Calculated properties

Experimentally, ZrO2 (Pca21) has a volume of 11.28 Å³/atom (diffraction). Within PET-OMat-S (machine-learned potential), polar orthorhombic ZrO2 is found to have a volume of 11.6 Å³/atom.
hexagonal NiCu (space group P-6m2) was studied in LDA, where its DOS at E_F equals 0.729 states/eV per atom.
TaNbTiN3 (space group P-62m) was studied in PBE (remark: doubtful: it includes the strain energy of another functional's geometry), where its energy relative to the P-6 ordering equals -3.323 meV per atom.
hexagonal TaSe2 (space group P6_3/mmc) (keeping the TaS2 lattice) was studied in PBE+D3(BJ), where its lowest Γ-point phonon frequency excluding acoustic modes (imaginary reported as negative) equals 43.01 cm-1.